{"compound": "orthorhombic Hf1 N3 Zr2", "space_group": "Immm", "method": "SevenNet-l3i5 (machine-learned potential)", "isotropic shear modulus μ (Hill approximation) [GPa]": 122.9, "Hill Young's modulus EH [GPa]": 316.9, "ν_VRH": 0.289, "longitudinal acoustic velocity (polycrystalline average) [km/s]": 6.695, "shear sound speed (polycrystalline) [km/s]": 3.644, "ΘD (elastic) [K]": 527.9}
{"compound": "cubic GaAs", "method": "PBE", "isotropic shear modulus μ (Hill approximation) [GPa]": 40.67, "Hill Young's modulus EH [GPa]": 100.3, "C11 [GPa]": 101.1, "C12 [GPa]": 43.57, "C44 [GPa]": 51.28, "experimental value": "shear modulus 47 GPa (polycrystal, 298 K), Young's modulus 117 GPa, C11 118 GPa (cubic, single crystal, 298 K), C12 53.5 GPa (zincblende), C44 58.9 GPa (single crystal)"}
{"compound": "tetragonal Ru1 S6 Sr2 Ti1", "space_group": "I4/m", "method": "MACE-MPA-0 (machine-learned potential)", "isotropic shear modulus μ (Hill approximation) [GPa]": 30.16, "Hill Young's modulus EH [GPa]": 80.74, "C11 [GPa]": 126.4, "C12 [GPa]": 59.11, "C13 [GPa]": 63.49, "C33 [GPa]": 124.7}
{"compound": "InBAlN3", "space_group": "P21", "method": "PET-OMat-S+D3(BJ) (machine-learned potential)", "isotropic shear modulus μ (Hill approximation) [GPa]": 128.9, "Hill Young's modulus EH [GPa]": 322.2, "ν_VRH": 0.250, "longitudinal acoustic velocity (polycrystalline average) [km/s]": 8.438, "shear sound speed (polycrystalline) [km/s]": 4.872, "ΘD (elastic) [K]": 749.5}
{"compound": "tetragonal In2 Pt8 Te1", "space_group": "P4/mmm", "method": "MACE-MPA-0 (machine-learned potential)", "isotropic shear modulus μ (Hill approximation) [GPa]": 42.80, "Hill Young's modulus EH [GPa]": 118.2, "C11 [GPa]": 208.9, "C12 [GPa]": 146.4, "C13 [GPa]": 145.0, "C33 [GPa]": 201.5}
{"compound": "orthorhombic ordered Mg0.5Zn0.5O", "space_group": "Pmm2", "method": "PET-MAD-S 1.6 (machine-learned potential)", "isotropic shear modulus μ (Hill approximation) [GPa]": 44.72, "Hill Young's modulus EH [GPa]": 120.7}
{"compound": "RbClF2", "space_group": "R-3m", "method": "PBEsol", "isotropic shear modulus μ (Hill approximation) [GPa]": 10.27, "Hill Young's modulus EH [GPa]": 26.59, "C11 [GPa]": 29.77, "C12 [GPa]": 14.14, "C13 [GPa]": 14.93}
{"compound": "rhombohedral ordered In0.75Ga0.25P0.5As0.5", "space_group": "R3m", "method": "r²SCAN", "isotropic shear modulus μ (Hill approximation) [GPa]": 34.70, "Hill Young's modulus EH [GPa]": 88.49, "C11 [GPa]": 117.7, "C12 [GPa]": 41.83, "C13 [GPa]": 35.31}
{"compound": "tetragonal As2 Co1 Mn1 Na2", "space_group": "P-4m2", "method": "MACE-MPA-0 (machine-learned potential)", "isotropic shear modulus μ (Hill approximation) [GPa]": 21.98, "Hill Young's modulus EH [GPa]": 53.20, "C11 [GPa]": 80.47, "C12 [GPa]": 17.90, "C13 [GPa]": 17.22, "C33 [GPa]": 33.34}
{"compound": "rhombohedral Hg7 Se2 Te5", "space_group": "R3m", "method": "Stillinger-Weber (force field)", "isotropic shear modulus μ (Hill approximation) [GPa]": 15.35, "Hill Young's modulus EH [GPa]": 41.32, "C11 [GPa]": 67.29, "C12 [GPa]": 34.76, "C13 [GPa]": 32.06, "C33 [GPa]": 69.45}
{"compound": "tetragonal ordered ZrSn0.5Ge0.5O4", "space_group": "I-42m", "method": "r²SCAN", "isotropic shear modulus μ (Hill approximation) [GPa]": 74.97, "Hill Young's modulus EH [GPa]": 201.6, "C11 [GPa]": 397.8, "C12 [GPa]": 168.0, "C13 [GPa]": 128.0}
{"compound": "trigonal As2 O6 Pb1", "space_group": "P-31m", "method": "PBEsol", "isotropic shear modulus μ (Hill approximation) [GPa]": 58.49, "Hill Young's modulus EH [GPa]": 151.7, "C11 [GPa]": 271.9, "C12 [GPa]": 113.3, "C13 [GPa]": 67.25}
{"compound": "Pb3ZrTi2O9", "space_group": "Cmm2", "method": "MACE-MPA-0 (machine-learned potential)", "isotropic shear modulus μ (Hill approximation) [GPa]": 33.12, "Hill Young's modulus EH [GPa]": 85.48, "ν_VRH": 0.290, "longitudinal acoustic velocity (polycrystalline average) [km/s]": 3.968, "shear sound speed (polycrystalline) [km/s]": 2.157, "ΘD (elastic) [K]": 291.7}
{"compound": "tetragonal N1 Nb1", "space_group": "I41md", "method": "CHGNet 0.3.0 (machine-learned potential)", "isotropic shear modulus μ (Hill approximation) [GPa]": 78.54, "Hill Young's modulus EH [GPa]": 222.4, "C11 [GPa]": 666.8, "C12 [GPa]": 401.3, "C13 [GPa]": 374.6, "C33 [GPa]": 457.8, "experimental value": "N1 Nb1 (hexagonal epsilon-N1 Nb1, P63/mmc): shear modulus 200.5 GPa (ceramic, 300 K, ultrasonic interferometry); N1 Nb1 (phase not stated): Young's modulus 493 GPa"}
{"compound": "rocksalt MgTe", "system": "started as P3221", "method": "PBE+D3", "isotropic shear modulus μ (Hill approximation) [GPa]": 34.06, "Hill Young's modulus EH [GPa]": 83.37, "total energy with respect to the NaCl-type structure [meV atom⁻¹]": 2.00}
{"compound": "hexagonal C2 Nb1 Si1", "space_group": "P63mc", "method": "PET-OMat-S (machine-learned potential)", "isotropic shear modulus μ (Hill approximation) [GPa]": 77.70, "Hill Young's modulus EH [GPa]": 204.3, "C11 [GPa]": 327.0, "C12 [GPa]": 128.5, "C13 [GPa]": 83.72, "C33 [GPa]": 409.8}